rev-vdW-DF2 run on TiRuBr6 [P-31m], biaxially strained by +1% in the (0001) plane finished: average volume per atom = 27.6 Å^3/atom
MACE-MPA-0 (machine-learned potential) run on VFe5Al2 [R-3m] finished: average volume per atom = 11.9 Å^3/atom
DFT-HSE06 run on BaLuLiTe3 [P21/m] finished: average volume per atom = 33.1 Å^3/atom
PET-OMat-S (machine-learned potential) run on V9Ir [C2/m] finished: average volume per atom = 13.4 Å^3/atom
DFT-PBEsol run on KLiSeO4 [I-4m2] finished: average volume per atom = 23.2 Å^3/atom
DFT-PBEsol run on ZnO [R3m], biaxially strained by -1% in the (10-10) plane finished: average volume per atom = 11.7 Å^3/atom; vs experimental value: unstrained ZnO (P63mc): volume = 11.90 Å³/atom (298 K, diffraction)
MACE-MPA-0 (machine-learned potential) run on Hf8Ni [I4/mmm] finished: average volume per atom = 21.0 Å^3/atom
r2SCAN+D3(BJ) run on nevskite (BiSe), ε_[1-100] = -0.75%, uniaxial finished: average volume per atom = 29.9 Å^3/atom; vs experimental value: unstrained BiSe (Fm-3m): volume = 26.87 Å³/atom (diffraction)
MACE-MPA-0 (machine-learned potential) run on Co3CuAl2 [P3m1] finished: average volume per atom = 12.0 Å^3/atom
DFT (LDA) run on CrNi2Ga [P4/mmm] finished: average volume per atom = 11.3 Å^3/atom
DFT-HSE06 run on Na2Li2ZrS2O2 [C2/m] finished: average volume per atom = 15.0 Å^3/atom
HSE06+D3 run on As4S2TeSeCl4 [Cm] finished: average volume per atom = 26.3 Å^3/atom
DFT-r2SCAN run on Ba2NiZn3Si2 [P3m1] finished: average volume per atom = 22.7 Å^3/atom
DFT-PBEsol run on Ru6Zn5Sn [Cmmm] finished: average volume per atom = 13.8 Å^3/atom
DFT-PBEsol run on Ge2Sb2Se5 [Cm], ε_[100] = +0.5%, uniaxial finished: average volume per atom = 25.1 Å^3/atom
optPBE-vdW run on Sc3HfZn4 [P4/mmm] finished: average volume per atom = 18.6 Å^3/atom
PET-OMat-S (machine-learned potential) run on InGa6P3Sb4 [R3m] finished: average volume per atom = 26.8 Å^3/atom
DFT-r2SCAN run on Zr3NbGa2C2 [P-3m1] finished: average volume per atom = 16.3 Å^3/atom
rev-vdW-DF2 run on Bi2Te2ICl [P3m1] finished: average volume per atom = 35.6 Å^3/atom
SevenNet-l3i5+D3(BJ) (machine-learned potential) run on Ge6H16O4P2 [P-1] finished: average volume per atom = 12.4 Å^3/atom
DFT (LDA) run on Ag5Pt4Ni [Pmmm] finished: average volume per atom = 14.9 Å^3/atom
DFT-r2SCAN run on Ti2WAl2 [C2/m], +1.2% biaxial strain in the (001) plane finished: average volume per atom = 16.2 Å^3/atom
DFT-r2SCAN run on Mg2RuFeO6 [R3], R3-type order, 100% pairs of dissimilar atoms (remark: doubtful: the run may have ended in a false, metastable or unconverged electronic or spin state) finished: average volume per atom = 9.8 Å^3/atom
r2SCAN+D3(BJ) run on LuS2 [C2/m] finished: average volume per atom = 21.3 Å^3/atom
mBEEF run on Co2PdSiO4 [Fmm2] finished: average volume per atom = 12.0 Å^3/atom
DFT (LDA) run on NaCl-type HgO, rock-salt (B1) input geometry finished: average volume per atom = 13.8 Å^3/atom; vs experimental value: HgO (Imm2): volume = 16.13 Å³/atom (diffraction)
vdW-DF3-opt1 run on Hf2Ge [I4/mcm] finished: average volume per atom = 18.7 Å^3/atom
DFT-PBEsol run on CdCoF5 [Immm] finished: average volume per atom = 14.2 Å^3/atom
PET-OMAD-S (machine-learned potential) run on In2Ga2P3As [P3m1] finished: average volume per atom = 23.4 Å^3/atom
MACE-MPA-0 (machine-learned potential) run on NbW2Mo8 [C2/m], biaxially strained by +1.2% in the (001) plane finished: average volume per atom = 16.1 Å^3/atom
DFT-r2SCAN run on alpha-NiS, biaxially strained by -2.25% in the (0001) plane finished: average volume per atom = 12.9 Å^3/atom; vs experimental value: unstrained NiS (P63/mmc): volume = 13.71 Å³/atom (300 K, diffraction)
DFT-HSE06 run on Ti4Pt2Si3Ge [Amm2] finished: average volume per atom = 14.8 Å^3/atom